Simulation summary

HfZrSbAs [P-3m1] was studied in DFT-HSE06, where its density of states within about 0.2 eV of the Fermi energy equals 0.200 states/eV per atom. B substituting for C (site 2 of 2) in β-Nb2C [P-31m] (1 in 9) was studied in DFT-r2SCAN, where its density of states within about 0.4 eV of the Fermi energy equals 0.491 states/eV per atom. Na on the Sr site (Na_Sr) in Sr2N2I [P-1, No. 2] (1 in every 12 substituted) was studied in DFT-r2SCAN, where its unit cell dimension a equals 4.286 Å, its lattice constant b equals 7.029 Å, its c equals 8.137 Å, its ⟨d⟩ from the doped site to its 5 NNs equals 2.777 Å and its volume change per atom equals -0.134 %. Within DFT-PBEsol, the neutral Pd vacancy (V_Pd) (site 2 of 4) in Pd7Cu3 [C2/m, No. 12] (30 atoms per supercell) is found to have a density of states within about 0.4 eV of the Fermi energy of 1.061 states/eV per atom. Within BLYP+SOC, CeGa2 [P6/mmm, No. 191] is found to have a magnetic moment per atom of 0.21 Bohr magnetons per atom. When it is measured, the saturation moment per atom is 0.4667 μB. Within DFT-r2SCAN, InSeO3F [P2_1/m, No. 11] is found to have an enthalpy of formation of -1.56 eV/atom. CsRb3Ni2Bi4 [Amm2] was studied in PET-OMat-S+D3(BJ) (machine-learned potential), where its isotropic aggregate V_S equals 1.280 km/s and its Debye temperature from elastic constants equals 129.6 K. Within DFT-r2SCAN, Os on the Fe site (Os_Fe) in Mn3FeAl4 [P4/mmm, No. 123] (1 in every 4 substituted) (remark: doubtful) is found to have a density of states within about 0.4 eV of the Fermi energy of 0.648 states/eV per atom, a DOS spin polarization near E_F of -32.83 %, a cell spin magnetic moment of 32.43 Bohr magnetons and a largest atomic spin magnetic moment of 2.823 Bohr magnetons. VHf3NbC5 [Imm2, No. 44] was studied in r2SCAN+SOC, where its calculated bandgap equals 0.00 eV. The (101) surface of Sr2YCu3O6 [P4/mmm] (10.7 Å film) was studied in r2SCAN+D3(BJ)-ATM (remark: doubtful), where its density of states within about 0.2 eV of the Fermi energy equals 0.266 states/eV per atom. A neutral In-on-Ba antisite (In_Ba) in BaPt4In [F-43m, No. 216] (24-site supercell, all Δμ = 0 relative to the elemental phases) was studied in DFT-r2SCAN, where its formation enthalpy equals 1.99 eV. Within HISS, AgNCO [P2_1/m, No. 11] is found to have a calculated smallest valence-to-conduction band gap at the same k-point of 5.336 eV and a reciprocal of the direction-averaged inverse hole effective mass of 1.432 m₀. Within DFT (LDA), a two-dimensional crystal of W2SeTe3 (remark: doubtful) is found to have a VBM depth below vacuum of 4.78 eV. Within PET-OMat-S (machine-learned potential), the (100) face of Ba2Mg6In [C2/m, No. 12] (film thickness 21.2 Å) is found to have a specific surface energy of 0.41 J m⁻². Lu substituting for Sc in ScTi3 [P63/mmc] (1 in 6) was studied in HSEsol, where its density of states within about 0.4 eV of the Fermi energy equals 0.694 states/eV per atom. Within DFT-r2SCAN, the neutral Ni vacancy (V_Ni) (next to 1 Co, 7 Cu and 4 Ni) in CoNi2Cu5 [Pm, No. 6] (32 atoms per supercell) is found to have a density of states within about 0.4 eV of the Fermi energy of 0.619 states/eV per atom, a DOS spin polarization near E_F of -47.25 %, a cell spin magnetic moment of 11.07 Bohr magnetons and a largest atomic spin magnetic moment of 2.053 Bohr magnetons.